When platinum selenide (PtSe2) (R-3m, No. 166) is calculated with rev-vdW-DF2, the volume is 22.8 Å³ per atom. In experiments on PtSe2 (P-3m1), the volume is 20.18 Å³/atom (diffraction). We ran GGA-PBEsol on wurtzite GaP (P63mc) and found that its volume is 20.1 Å³ per atom. Measurements on GaP (F-43m) find a volume of 20.24 Å³/atom (diffraction). When Zr2Ti2Ag (Cmme) (2 + 2 superlattice) is calculated with HSE, the volume is 19.7 Å³ per atom. When Co2Pt (Pnma) is calculated with EAM (force field), the volume is 12.2 Å³ per atom. We ran r²SCAN on intermetallic Sc2NiRuGa2 (Pmma, No. 51) ((1,1) superlattice) and found that its volume is 15.7 Å³ per atom. When GePdPtSiZr (C222, No. 21) ((1,1) superlattice) is calculated with r²SCAN, the volume is 16.5 Å³ per atom. When AsGa2Sb (P3m1, No. 156) ((4,4) superlattice) is calculated with SevenNet-l3i5 (machine-learned potential), the volume is 26.5 Å³ per atom. When Cd2SSe4Te (C2/m, No. 12) ((2,2) superlattice) is calculated with LDA, the volume is 23.1 Å³ per atom.